Calculations on Cu2InAlSe4 (space group P-3m1) with r²SCAN yield a computed E_gap of 1.03 eV. With optB88-vdW, we obtain for SnC (tin carbide) (space group F-43m) (on the lattice of TiC) a hole effective mass m_h* harmonically averaged over directions of 0.342 m0, a Hill shear modulus of 102.2 GPa, a Hill Young's modulus E_H of 274.6 GPa, a second-order elastic constant C11 of 365.3 GPa, a second-order elastic constant C12 of 256.3 GPa and a second-order elastic constant C44 of 155.5 GPa. Calculations on intermetallic TaVRe (space group Imma) (+1% uniaxial strain along [001]) with GGA-PBEsol yield a density of states N(E) averaged over approximately E_F ± 0.2 eV of 0.909 states/eV per atom, a strain-induced change in total energy of 0.928 meV/atom and a uniaxial stress (+ tensile, − compressive) of 1.806 GPa. Calculations on Pb2ZrTiO6 (lead zirconium titanium oxide) (space group R3m) with WC yield an effective mass of electrons of 1.18 m0. Calculations on beta-tin Si (space group I41/amd) with RPBE yield a density of states N(E) averaged over approximately E_F ± 0.2 eV of 0.351 states/eV per atom and an average electron speed at the Fermi level of 12.58 10⁵ m/s. Calculations on Mo4AlC3 (molybdenum aluminum carbide) (space group P6_3/mmc) (+3% uniaxial strain along [11-20]) with DFT-LDA yield a density of states N(E) averaged over approximately E_F ± 0.4 eV of 0.631 states/eV per atom. Calculations on Pt2NCl (space group P4_2) with GGA-PBE yield a volume per atom of 21.0 A^3/atom. Calculations on In3Al4NAs6 (space group R3m) with r²SCAN+rVV10 (remark: doubtful: it includes the strain energy of another functional's geometry) yield a formation energy of -0.33 eV/atom. Calculations on ZrTa3Si4 (zirconium tantalum silicide) (space group Pmm2) with PET-OMat-S (machine-learned potential) yield a volume per atom of 16.7 A^3/atom. Calculations on intermetallic SrEu (space group Cmmm) with PBEsol+U yield a net magnetic moment μ of 0.00 Bohr magnetons per atom. Calculations on a sheet of SnPtS4 (+3% uniaxial strain along a shortest lattice vector, other dimensions held) with r²SCAN yield an average distance from each atom to its closest neighbor of 2.433 Å, a thickness t measured between outermost atomic centres of 2.763 Å, a distance from platinum to the closest atom in its first coordination shell of 2.398 Å and a largest Pt–ligand distance in the first coordination shell of 2.422 Å. With GGA-PBE, we obtain for CsRb3I2Br2 (space group I4/mmm) a lowest optical phonon frequency at Γ (imaginary shown as negative) of 25.78 cm^-1, a mean high-frequency relative permittivity of 2.578, a zero-frequency electronic refractive index (directional average) of 1.605 and a n_e − n_o of -0.006. With PET-OMat-S (machine-learned potential), we obtain for Hg2SSe (space group P3m1) a lowest optical phonon frequency at Γ (imaginary shown as negative) of 23.82 cm^-1. With DFT-LDA, we obtain for Ge2SSe (space group P1) a computed E_gap of 0.62 eV. In the lab, Ge2SSe (alloy, Pnma) shows a band gap of 1.38 eV (polarised absorption and photoreflectance). With r²SCAN+rVV10, we obtain for intermetallic Zr6AgGa2 (space group P-62m) a density of states N(E) averaged over approximately E_F ± 0.2 eV of 0.927 states/eV per atom. With GGA-PBEsol, we obtain for InGa5N6 (space group Cm) a distance from nitrogen to the closest atom in its first coordination shell of 1.919 Å and a largest N–ligand distance in the first coordination shell of 2.119 Å. With GGA-PBEsol, we obtain for HfRuTiN3 (hafnium ruthenium titanium nitride) (space group P3m1) a density of states N(E) averaged over approximately E_F ± 0.2 eV of 0.442 states/eV per atom. Calculations on CaCdZnS3 (calcium cadmium zinc sulfide) (space group P3m1) (-2% biaxial strain in the (0001) plane) with GGA-PBE yield a static dielectric constant ε_0 of 9.1. Calculations on InB7N8 (space group Cmm2) with DFT-LDA yield a volume per atom of 9.6 A^3/atom. Calculations on Cd4SeTe3 (space group P3m1) with r²SCAN yield a volume per atom of 33.6 A^3/atom. With GGA-PBEsol, we obtain for intermetallic Co2Sn (space group P6_3/mmc) (at 10 GPa) a volume per atom of 12.6 A^3/atom. Measurements on Co2Sn (P63/mmc) at ambient pressure find a volume of 12.62 Å³/atom (diffraction). Calculations on TiSnS (space group P3m1) with MACE-MPA-0 (machine-learned potential) yield a volume per atom of 19.9 A^3/atom. With r²SCAN, we obtain for Al8AsPSb6 (space group Amm2) (+3.6% shear strain between [001] and [100]) an effective mass of electrons of 0.23 m0. Calculations on intermetallic GaAl (space group R-3m) (-1% biaxial strain in the (0001) plane) with PET-OMAD-S (machine-learned potential) yield a volume per atom of 16.5 A^3/atom.